First-principles data

- InGaP2 (P3m1), (11-20) surface, 8.1 Å film: HSE06@PBE calculated E_g (direct) 2.329 eV; vs measured: bulk Ga0.5In0.5P (alloy, F-43m): band gap = 1.85 eV (direct)
- hexagonal CsCoCl3 (cesium cobalt trichloride) (P6_3/mmc, no. 194): optB88-vdW (remark: doubtful: it includes the strain energy of another functional's geometry) ΔH_f -1.4 eV per atom
- Ga3N2P (P3m1), Si substituting for Ga (site 3 of 6), 1 in 18: DFT-PBEsol energy of substitution -0.2 eV
- orthorhombic W2NbVO8 (Cmm2, no. 35): MACE-MPA-0 (machine-learned potential) (remark: doubtful: it relaxed to a cell whose proportions differ from the given one's by over 8%) θ_D^el 432.4 K
- monoclinic CdIn2 (C2/m, no. 12): DFT-PBEsol (remark: without LO-TO splitting) highest optical phonon frequency at Γ 111 cm^-1
- GaAl3N4 (P3m1), under +3% of biaxial strain in the (0001) plane: rSCAN calculated largest energy gap near the Fermi level 3.497 eV, calculated HOMO-LUMO gap 3.497 eV; vs measured: GaAl3N4 (alloy, P63mc): band gap = 5.2 eV (film, doped, 295 K, photoluminescence)
- HfZrSiGeO8 (I-4): PBE0@PBE calculated band gap E_g 6.9 eV
- tetragonal TiRuO4 (P-42_1m, no. 113): MACE-MPA-0 (machine-learned potential) G_Hill 66.88 GPa, Hill-averaged Young's modulus 181.4 GPa, c11 251.3 GPa, c12 204.8 GPa, c13 169.2 GPa, c33 299.6 GPa